Computed values

- epsilon-In2S3: DFT-PBEsol (remark: without LO-TO splitting) highest Γ-point phonon frequency 334 cm^-1; vs observed: In2S3 (tetragonal defect spinel, I41/amd): highest zone-centre phonon = 367 cm⁻¹ (Raman scattering)
- AgAlTe2 [P-4m2]: PET-OMAD-S (machine-learned potential) (remark: without LO-TO splitting) highest Γ-point phonon frequency 334 cm^-1
- WNb2Al [P4/mmm, No. 123]: PET-OMAD-S (machine-learned potential) (remark: without LO-TO splitting) highest Γ-point phonon frequency 304 cm^-1
- YRh2Sn [I4/mmm, No. 139]: HISS (remark: without LO-TO splitting) highest Γ-point phonon frequency 221 cm^-1